Simulation summary

With DD-r2SCANH with spin-orbit coupling, we obtain for tetragonal YBiV₂O₈ (I-4m2, No. 119) a theoretical energy band gap of 4.59 eV. When Bi0.5Y0.5VO4 (alloy, I41/amd) is measured, the band gap is 2.7 eV (diffuse reflectance onset).

With HSE, we obtain for NaB2CO5 (P1) a theoretical energy band gap of 5.47 eV.